r2SCAN+U run on ramsdellite manganese dioxide (No. 62) finished: G = 83 GPa, Young modulus = 210 GPa
r2SCAN run on TiVGaC (Pnma), neutral C vacancy finished: change in total supercell magnetisation on introducing a vacancy = 0.88 μB
rev-vdW-DF2 run on BaThS4 (No. 4) finished: magnetization M = 0.00 μB/atom
r2SCAN run on LiLa4Au2As8 (No. 1), neutral missing lanthanum atom (VLa), lanthanum chemical potential at its upper limit finished: formation enthalpy = 5.77 eV
HSE06 run on Ta2O5 (Immm) finished: calculated E_gap = 4.82 eV [lab value: Ta2O5 (phase not stated): band gap 4.0 eV (n-type)]
the study of adsorption in HSE06+D4 (starting from r2SCAN's structures) run on (110) chalcopyrite zinc silicon phosphide surface, slab: large finished: ΔE_ads of H (HSE06-D4) = -0.12 eV
PBEsol run on Co21Si2C6 (No. 225) finished: formation energy = -0.09 eV/atom
r2SCAN run on La4Si4O5N6 (No. 198) finished: magnetization M = 0.00 μB/atom
r2SCAN run on LiNiSn (No. 59) finished: formation energy = -0.24 eV/atom
r2SCAN run on LaHfF7 (No. 14) finished: formation energy = -4.25 eV/atom
r2SCAN run on Ag2CuAsO4 (No. 1) finished: formation energy = -0.77 eV/atom
r2SCAN run on (111) TiTaB3 surface (No. 63) finished: surface energy per unit area = 3.34 J/m^2
r2SCAN+U run on KCoO2 (P4/nmm) finished: mean atomic volume = 14.3 A^3/atom [lab value: volume 14.36 Å³/atom (diffraction)]
r2SCAN+rVV10 run on CaY3Sb4S12 (No. 6) finished: theoretical density = 4.31 g/cc, decomposition energy (negative if stable) = 73 meV/atom, cohesive energy per atom = 4.41 eV/atom, Fermi-level density of states = 0.20 per eV per atom
HSE06 run on CsGa(SeO4)2 (No. 147) finished: calculated direct band gap = 5.52 eV
r2SCAN run on As2O5Te (C2/c) finished: formation energy = -1.15 eV/atom